Simulation summary

Ge3Si (P3m1); GFN1-xTB (tight binding); atomic volume 23.7 A^3/atom
rutile VO2 (P42/mnm); CHGNet 0.3.0 (machine-learned potential) (remark: doubtful: it relaxed to a cell whose proportions differ from the given one's by over 8%); atomic volume 10.3 A^3/atom; vs expt.: volume 9.77 Å³/atom (diffraction)
Au₃Ge (Fm3̄m, no. 225), at 15 GPa; rVV10; atomic volume 16.9 A^3/atom
AgBiPI (R3m); r2SCAN+D4; atomic volume 26.8 A^3/atom
Al₄ScYN₆ (Cm, no. 8); PET-MAD-S 1.6 (machine-learned potential); atomic volume 10.0 A^3/atom
In₃Sc₄N₇ (C2/m, no. 12), uniaxial strain ε = +1% along [010]; SevenNet-l3i5 (machine-learned potential); atomic volume 12.3 A^3/atom
Ti₃Sr₂BaO₉ (P3̄m1, no. 164), (0001) plane strained biaxially by +0.75%; r2SCAN meta-GGA; atomic volume 12.4 A^3/atom
CoNi3O4 (Cmmm); PET-OMat-S (machine-learned potential); atomic volume 9.5 A^3/atom